DFT results

DFT-PBEsol run on SrHfO3 (P4/mbm) finished: lowest optical-branch frequency at the BZ center (negative for an imaginary mode) = 46.02 cm⁻¹, relative permittivity ε_r (electronic contribution, averaged over directions) = 4.447, long-wavelength index of refraction (isotropic average) = 2.109, birefringence n_∥ − n_⊥ relative to the optic axis = 0.019
DFT-PBEsol run on Cd2SSe (P3m1), +1% uniaxial strain along [0001] finished: mean strain normal to the load axis = -0.323 %
DFT-PBE run on lanthanum scandate (P3m1, #156) (remark: doubtful: it includes the strain energy of another functional's geometry) finished: enthalpy of formation = -3.25 eV atom⁻¹
DFT (r2SCAN) run on SnGeO4 (Cmmm) finished: calculated E_g^dir = 1.284 eV
r²SCAN+D3(BJ) run on arsenic (P6_3/mmc, #194) finished: crystallographic density D_x = 6.241 g/cm^3, average nearest-neighbor distance ⟨d_NN⟩ = 2.732 Å, unit-cell edge length a = 3.609 Å, length of lattice vector c = 3.534 Å, shortest interatomic distance involving As = 2.732 Å; vs experiment: As (gray, R-3m): density 5.78 g/cm³ (298 K)
SevenNet-0 (machine-learned potential) run on Fe1 S3 Sc1 (Pm-3m, #221) finished: enthalpy of formation = -0.67 eV atom⁻¹
TPSS run on Ag1 Au3 Pd2 (C2/m, #12), (001) biaxial strain, ε = +1% finished: average DOS within approximately ±0.2 eV of the Fermi level = 0.345 states/eV per atom
optB86b-vdW run on Se5 Sn3 Te1 (P3m1, #156) finished: enthalpy of formation = -0.32 eV atom⁻¹
DFT-PBE run on LaBiTi2O6 (P4/mmm) finished: total magnetic moment per atom = 0.04 μB/atom
DFT-PBE run on nickel finished: average DOS within approximately ±0.2 eV of the Fermi level = 1.710 states/eV per atom, average Fermi velocity = 2.747 10⁵ m/s, spin polarisation near the Fermi level = -79.63 %, shear modulus (VRH average) = 93.07 GPa, E_Hill = 241.0 GPa, elastic modulus C11 = 273.3 GPa; vs experiment: shear modulus 76 GPa (fcc), Young's modulus 210 GPa (fcc), C11 246.5 GPa (single crystal, 293 K, adiabatic)
vdW-DF-cx run on Mo1 N2 Zr1 (P-6m2, #187) finished: average DOS within approximately ±0.2 eV of the Fermi level = 0.399 states/eV per atom, average Fermi velocity = 4.471 10⁵ m/s
PW91 run on hexagonal lanthanum oxide (P-3m1, #164), (0001) biaxial strain, ε = +1% finished: cell volume per atom = 16.8 A^3/atom; vs experiment: unstrained La2O3 (Ia-3): volume 18.62 Å³/atom (diffraction)